{"formula": "Ca9Pt2O9", "sg": "I4/mmm", "xc": "r²SCAN", "atomic volume [Å³ per atom]": 14}
{"formula": "half-Heusler TiPdGe", "xc": "r²SCAN", "net magnetization [μ_B/atom]": 0.0}
{"formula": "chalcopyrite-type LiPN₂", "observed": "volume 9.31 Å³/atom (diffraction)", "xc": "r²SCAN", "atomic volume [Å³ per atom]": 9}
{"formula": "CrZr3N6", "sg": "Cmc21", "case": "neutral N vacancy, N-rich", "xc": "r²SCAN", "E_f [eV]": 1.5}
{"formula": "orthorhombic As2 Be1 Si3", "sg": "Cmc2₁", "xc": "HSE06 with spin-orbit coupling", "minimum direct gap minus fundamental gap from HSE06 with spin-orbit coupling [eV]": 0.05, "E_g(HSE06) − E_g(HSE06+SOC) [eV]": 0.08}
{"formula": "trigonal zirconium nitride Zr₅N₆", "sg": "P-3m1", "case": "compare: mixture", "xc": "PBEsol against the same mixture relaxed again", "PBEsol energy relative to the mixture of competing phases [meV atom⁻¹]": 68}
{"formula": "tetragonal thallium gold sulfide TlAuS₂", "sg": "P4bm", "xc": "r²SCAN", "compression modulus [GPa]": 28}
{"formula": "trigonal Ba6 Cs1 O18 Ru4 Ti1", "sg": "P-3m1", "case": "face: (0 0 1)", "xc": "r²SCAN+rVV10", "A({0001})/A_total from the Wulff construction [%]": 55}